Simulation summary

## antiferrodistortive strontium titanate, -1% uniaxial strain along [001]
PET-OMat-S (machine-learned potential) results
remark: without LO-TO splitting
highest-frequency Γ mode without LO–TO splitting: 801 1/cm
observed: unstrained SrTiO3 (cubic perovskite, Pm-3m): highest zone-centre phonon = 546.1 cm⁻¹ (single crystal, 300 K, FTIR reflectivity)

## Li$_2$NaAs (Fm-3m, #225)
PBEsol results
remark: without LO-TO splitting
highest-frequency Γ mode without LO–TO splitting: 357 1/cm

## rock-salt hafnium nitride (Fm-3m, #225)
PBE results
remark: without LO-TO splitting
highest-frequency Γ mode without LO–TO splitting: 486 1/cm

## zinc-blende indium arsenide (F-43m, #216)
PET-OMAD-S+D3(BJ) (machine-learned potential) results
remark: without LO-TO splitting
highest-frequency Γ mode without LO–TO splitting: 218 1/cm
observed: highest zone-centre phonon = 218.7 cm⁻¹ (zinc blende, 300 K, micro-Raman backscattering)

## In$_3$Sn (Cmmm, #65)
PBE results
remark: without LO-TO splitting
highest-frequency Γ mode without LO–TO splitting: 106 1/cm

## sulfur (S) (P3$_1$21, #152)
PBE results
remark: without LO-TO splitting
highest-frequency Γ mode without LO–TO splitting: 486 1/cm
observed: S (Fddd): highest zone-centre phonon = 476.8 cm⁻¹ (vibrational spectroscopy below 20 K)

## PbAsO$_3$ (Fm-3m, #225), at 4 GPa
PBEsol results
remark: without LO-TO splitting
highest-frequency Γ mode without LO–TO splitting: 618 1/cm

## CdZn$_7$Te$_8$ (R3m, #160)
PET-OMAD-S (machine-learned potential) results
remark: without LO-TO splitting
highest-frequency Γ mode without LO–TO splitting: 199 1/cm

## rock-salt titanium nitride (Fm-3m, #225), -0.75% uniaxial strain along [111]
MEAM (force field) results
remark: without LO-TO splitting
highest-frequency Γ mode without LO–TO splitting: 548 1/cm

## Ca$_2$SnVO$_6$ (P4/mmm, #123)
PET-OMat-S (machine-learned potential) results
remark: without LO-TO splitting
highest-frequency Γ mode without LO–TO splitting: 800 1/cm

## Ga2AlP3 (I-4m2)
PBEsol results
remark: without LO-TO splitting
highest-frequency Γ mode without LO–TO splitting: 445 1/cm

## CdCo$_3$O$_4$ (P3m1, #156)
PET-OMat-S (machine-learned potential) results
remark: not the ground state; without LO-TO splitting
highest-frequency Γ mode without LO–TO splitting: 535 1/cm

## Ti$_2$Pt$_2$SiGe (P-4m2, #115)
PBE results
remark: without LO-TO splitting
highest-frequency Γ mode without LO–TO splitting: 329 1/cm

## HfWO$_5$ (Pm, #6)
PET-OMat-S (machine-learned potential) results
remark: without LO-TO splitting
highest-frequency Γ mode without LO–TO splitting: 855 1/cm

## epsilon-iron monosilicide (P2$_1$3, #198), +2.4% uniaxial strain along [001], other dimensions held
PBE results
remark: without LO-TO splitting
highest-frequency Γ mode without LO–TO splitting: 453 1/cm
observed: unstrained FeSi (cubic B20, P213): highest zone-centre phonon = 436 cm⁻¹ (Raman scattering)

## delta-WN (P-6m2), +1.2% uniaxial strain along [1-100]
PBE results
remark: without LO-TO splitting
highest-frequency Γ mode without LO–TO splitting: 459 1/cm